OFR2 gives rock-salt TaC (Fm-3m) an effective isotropic shear modulus μ of 222 GPa, a polycrystalline Young's modulus E of 545 GPa, a Poisson's ratio (polycrystalline average) of 0.230, a C11 of 744 GPa, a C12 of 133 GPa and a C13 of 133 GPa. Experiment gives it a shear modulus of 216 GPa (room-temperature experiment of Brown et al. 1966), a Young's modulus of 560 GPa, a Poisson's ratio of 0.24 (face centered cubic), a C11 of 550 GPa (B1, single crystal, neutron data) and a C12 of 150 GPa (B1, single crystal, neutron data). BEEF-vdW predicts that corundum (Al2O3) has an effective isotropic shear modulus μ of 146 GPa, a polycrystalline Young's modulus E of 362 GPa, a Poisson's ratio (polycrystalline average) of 0.239, a C11 of 453 GPa, a C12 of 149 GPa and a C13 of 105 GPa. Experimentally, it has a shear modulus of 163 GPa (corundum, polycrystal, 298 K), a Young's modulus of 390 GPa (99% Al2O3 ceramic), a Poisson's ratio of 0.27 (hexagonal, single crystal), a C11 of 496 GPa (α, single crystal), a C12 of 163.6 GPa (α) and a C13 of 111 GPa (trigonal (-3m), single crystal). hybrid DFT (HSE06) gives tetragonal zircon BiO4V (I4_1/amd, no. 141) an effective isotropic shear modulus μ of 39.1 GPa, a polycrystalline Young's modulus E of 106 GPa, a Poisson's ratio (polycrystalline average) of 0.356, a C11 of 193 GPa, a C12 of 48.5 GPa and a C13 of 91.7 GPa. OFR2 predicts that thiospinel Cr2S4Zn has an effective isotropic shear modulus μ of 42.6 GPa, a polycrystalline Young's modulus E of 112 GPa, a Poisson's ratio (polycrystalline average) of 0.312, a C11 of 145 GPa, a C12 of 76.1 GPa and a C13 of 76.1 GPa. vdW-DF2 predicts that rock-salt BrRb (Fm-3m, no. 225) has an effective isotropic shear modulus μ of 7.12 GPa, a polycrystalline Young's modulus E of 18.3 GPa, a Poisson's ratio (polycrystalline average) of 0.288, a C11 of 36.1 GPa, a C12 of 3.5 GPa and a C13 of 3.5 GPa. As measured, it has a shear modulus of 6.46 GPa (NaCl structure, polycrystal, 298 K, Voigt-Reuss-Hill average of single-crystal constants, from single-crystal elastic constants), a Young's modulus of 16.71 GPa (NaCl structure, polycrystal, 298 K, Voigt-Reuss-Hill average of single-crystal constants, from single-crystal elastic constants), a Poisson's ratio of 0.298 (NaCl structure, polycrystal, 298 K, Voigt-Reuss-Hill average of single-crystal constants, from single-crystal elastic constants), a C11 of 31.63 GPa (300 K) and a C12 of 4.9 GPa (rock-salt). rVV10 predicts that inverse spinel In2MgS4 (Imma, no. 74) has an effective isotropic shear modulus μ of 24.8 GPa, a polycrystalline Young's modulus E of 66.1 GPa and a Poisson's ratio (polycrystalline average) of 0.332. DFT (r2SCAN) predicts that magnesite (MgCO3) (R-3c) has an effective isotropic shear modulus μ of 71.7 GPa, a polycrystalline Young's modulus E of 179 GPa, a Poisson's ratio (polycrystalline average) of 0.246, a C11 of 268 GPa, a C12 of 76.4 GPa and a C13 of 60.8 GPa. Experiment gives it a shear modulus of 68 GPa (Voigt-Reuss-Hill average of ultrasonic constants), a Young's modulus of 169.7 GPa (magnesite), a Poisson's ratio of 0.25, a C11 of 259 GPa (magnesite, 298 K), a C12 of 82.9 GPa (Brillouin spectroscopy) and a C13 of 61 GPa (Brillouin scattering). r²SCAN+D3 gives CeCu2Si2 (I4/mmm, no. 139) an effective isotropic shear modulus μ of 81.8 GPa, a polycrystalline Young's modulus E of 200 GPa, a Poisson's ratio (polycrystalline average) of 0.221, a C11 of 226 GPa, a C12 of 50.1 GPa and a C13 of 79.0 GPa. BLYP predicts that AlC3Ta4 MAX phase has an effective isotropic shear modulus μ of 130 GPa, a polycrystalline Young's modulus E of 325 GPa, a Poisson's ratio (polycrystalline average) of 0.251, a C11 of 412 GPa, a C12 of 120 GPa and a C13 of 129 GPa. In experiments on it, the shear modulus is 132 GPa (β, 413 MAX phase), the Young's modulus is 324 GPa (β, 413 MAX phase) and the Poisson's ratio is 0.23 (β). LAK gives NaO3Os (Pnma, no. 62) an effective isotropic shear modulus μ of 99.4 GPa, a polycrystalline Young's modulus E of 250 GPa, a Poisson's ratio (polycrystalline average) of 0.258, a C11 of 310 GPa, a C12 of 79.1 GPa and a C13 of 154 GPa. r²SCAN+rVV10 gives orthorhombic perovskite AlO3Sc an effective isotropic shear modulus μ of 134 GPa, a polycrystalline Young's modulus E of 338 GPa, a Poisson's ratio (polycrystalline average) of 0.258, a C11 of 466 GPa, a C12 of 162 GPa and a C13 of 144 GPa. Experiment gives it a shear modulus of 140 GPa (perovskite, isotropic aggregate value). r²SCAN+rVV10 gives Br3CsMn (P6_3/mmc, no. 194) an effective isotropic shear modulus μ of 9.11 GPa, a polycrystalline Young's modulus E of 23.5 GPa, a Poisson's ratio (polycrystalline average) of 0.293, a C11 of 35.2 GPa, a C12 of 12.1 GPa and a C13 of 7.4 GPa. PBE+D3 gives A15-type GeV3 an effective isotropic shear modulus μ of 53.7 GPa, a polycrystalline Young's modulus E of 148 GPa, a Poisson's ratio (polycrystalline average) of 0.378, a C11 of 266 GPa, a C12 of 170 GPa and a C13 of 170 GPa. In experiments on it, the C11 is 286.6 GPa (A15, single crystal, 77 K) and the C12 is 113.3 GPa (A15, single crystal, 77 K). HSEsol predicts that CRe2 (P6_3/mmc, no. 194) has an effective isotropic shear modulus μ of 317 GPa, a polycrystalline Young's modulus E of 776 GPa, a Poisson's ratio (polycrystalline average) of 0.223, a C11 of 848 GPa, a C12 of 257 GPa and a C13 of 228 GPa. PBE0 gives V2AlC MAX phase (P63/mmc) an effective isotropic shear modulus μ of 148 GPa, a polycrystalline Young's modulus E of 356 GPa, a Poisson's ratio (polycrystalline average) of 0.204, a C11 of 388 GPa, a C12 of 83.9 GPa and a C13 of 126 GPa. Experimentally, it has a shear modulus of 116 GPa, a Young's modulus of 283 GPa (211 MAX phase) and a Poisson's ratio of 0.2 (211 MAX phase). OFR2 predicts that hcp Ho has an effective isotropic shear modulus μ of 30.2 GPa, a polycrystalline Young's modulus E of 74.0 GPa, a Poisson's ratio (polycrystalline average) of 0.226, a C11 of 85.8 GPa, a C12 of 25.9 GPa and a C13 of 22.9 GPa. Measurements on it find a shear modulus of 26.3 GPa (hexagonal), a Young's modulus of 67.1 GPa (hcp), a Poisson's ratio of 0.255 (derived from other measured elastic data), a C11 of 76.5 GPa (295 K, measured values compiled by Hearmon), a C12 of 24.8 GPa (hcp, single crystal, 300 K) and a C13 of 21 GPa (single crystal).